DFT results

a (11-20)-oriented rhombohedral AgHF2 surface [No. 166] (slab thickness = 3.7 Å) was studied in HSE06@PBE, where its EA equals 3.5 eV.

Within PBEsol, a (100)-oriented tetragonal Zr3Ga2 surface [No. 127] (slab thickness = 3.6 Å) is found to have a work function Φ of 3.9 eV.

a (11-20)-oriented 2H-GaP surface (slab thickness = 7.7 Å) was studied in PET-OMAD-S (machine-learned potential), where its surface formation energy equals 0.8 J/m². Experiment gives GaP (F-43m) a surface energy of 2 J/m² (single crystal, (111) face, indentation bend fracture).

Within revPBE, a (0001)-oriented rhombohedral Ni3S2 surface (slab thickness = 9.3 Å) is found to have a surface formation energy of 1.2 J/m².

a (11-20)-oriented trigonal Ge2SiC surface [No. 156] (slab thickness = 7.0 Å) was studied in PBEsol, where its EA equals 4.3 eV.

Within HSE06@PBE, a sheet of In3GaS4 (remark: doubtful) is found to have an EA of 4.1 eV.

P replacing Ge (P_Ge) (site 1 of 4) in trigonal GeSi2 [No. 156] (1 out of 12) was studied in LDA, where its unit-cell parameter a equals 3.862 Å, its c lattice constant equals 18.87 Å, its mean dopant–neighbour distance over the 4 closest atoms equals 2.321 Å and its change in cell volume per atom equals -0.818 %.

a (11-20)-oriented rhombohedral ordered Mg0.5Zn0.5O surface [No. 166] (slab thickness = 7.6 Å) was studied in PBE0@PBE, where its theoretical smallest direct gap equals 3.251 eV. In the lab, Mg0.5Zn0.5O (alloy, P63mc) shows a band gap of 4.5 eV (film).

Within PBEsol, a (010)-oriented orthorhombic ordered NbAs0.5P0.5 surface [No. 44] (slab thickness = 3.4 Å) is found to have an EA of 4.9 eV.

A neutral missing Sb atom (V_Sb) (site 3 of 3) in monoclinic BiSb3Te6 [No. 8] (30-atom simulation cell, with respect to the elemental phases) was studied in r2SCAN+D3(BJ), where its formation energy equals 1.2 eV.

Cl replacing B (Cl_B) in hexagonal TiNbB4 [No. 191] (1 out of 16) was studied in PBEsol, where its unit-cell parameter a equals 3.121 Å, its c lattice constant equals 6.626 Å, its mean dopant–neighbour distance over the 3 closest atoms equals 2.155 Å and its change in cell volume per atom equals 6.777 %.

Within rev-vdW-DF2, a 2D form of triclinic H5As3O10 [No. 2] (2-layer stack) is found to have a cleavage energy of 0.6 J/m².